{"compound": "RhIrHfMg", "space_group": "#216", "method": "PBEsol", "Debye temperature from elastic wave velocities [K]": 322.2}
{"compound": "zinc-blende InSb", "space_group": "F-43m", "system": "+2% uniaxial strain along [110]", "method": "r2SCAN", "lowest zone-center optical phonon frequency (negative if imaginary) [1/cm]": 170.2, "lattice thermal conductivity (κxx + κyy + κzz)/3 at room temperature [W m-1 K-1]": 15.55, "isotopically pure lattice thermal conductivity κ_pure at room temperature, averaged over x, y and z [W m-1 K-1]": 15.66, "measured": "unstrained InSb (F-43m): thermal conductivity = 0.17 W/(cm K) (273 K)"}
{"compound": "ordered Cd0.25Mg0.75Te", "space_group": "#160", "method": "HSE06", "calculated minimum direct energy gap [eV]": 2.474, "measured": "Cd0.25Mg0.75Te (alloy, F-43m): band gap = 2.8 eV (film)"}
{"compound": "CuNbO3", "space_group": "C2/m", "system": "+1% biaxial strain in the (001) plane", "method": "PBEsol", "atomic volume [Å³ per atom]": 14.1, "measured": "unstrained CuNbO3 (C2/m): volume = 13.54 Å³/atom (diffraction)"}
{"compound": "ZnCu2Sc3", "space_group": "#123", "method": "HSE06", "lowest zone-center optical phonon frequency (negative if imaginary) [1/cm]": 104.4}
{"compound": "Al2Ni2CoMo", "space_group": "#139", "method": "SevenNet-l3i5 (machine-learned potential)", "E_f [eV/atom]": -0.38}
{"compound": "NiAs-type PtSn", "space_group": "P63/mmc", "method": "HSE06", "remark": "without LO-TO splitting", "highest optical phonon frequency at Γ [1/cm]": 192}
{"compound": "V2Mg2O7", "space_group": "#12", "method": "PBEsol", "remark": "doubtful: two programs disagree under PBEsol", "lowest zone-center optical phonon frequency (negative if imaginary) [1/cm]": 82.86}
{"compound": "WZr2N3", "space_group": "#164", "method": "PBEsol", "C33 [GPa]": 420.3, "C44 [GPa]": 215.8, "orientationally averaged unscreened plasma frequency [eV]": 7.161, "in-plane Drude plasma frequency [eV]": 7.300, "ħω_p,c [eV]": 6.873, "orientation-averaged ρλ product [10⁻¹⁶ Ω m²]": 7.070}
{"compound": "Pb3CdS3Se", "space_group": "#160", "method": "PBEsol", "harmonic mean of the directional hole effective masses [m₀]": 0.657}
{"compound": "CuW2", "space_group": "#69", "system": "with the lattice vectors of W2Ag", "method": "PBEsol", "density of electronic states g(E) within roughly 0.2 eV on either side of the Fermi level [states/eV per atom]": 0.700, "average Fermi velocity [10⁵ m/s]": 4.788}
{"compound": "BaRhO6I", "space_group": "P312", "system": "+6.75% shear strain between [11-20] and [0001]", "method": "r2SCAN+D3(BJ)", "calculated minimum direct energy gap [eV]": 2.233}
{"compound": "TiCaN2", "space_group": "#129", "method": "r2SCAN", "remark": "without LO-TO splitting", "highest optical phonon frequency at Γ [1/cm]": 847}
{"compound": "RuW3", "space_group": "#71", "method": "PET-MAD-S 1.6 (machine-learned potential)", "remark": "without LO-TO splitting", "highest optical phonon frequency at Γ [1/cm]": 222}
{"compound": "InCuSn2", "space_group": "#123", "method": "LDA", "remark": "without LO-TO splitting", "highest optical phonon frequency at Γ [1/cm]": 138}
{"compound": "InAg2NaCl6", "space_group": "#146", "system": "-3% isotropic strain within the (0001) plane", "method": "PBEsol", "atomic volume [Å³ per atom]": 23.2}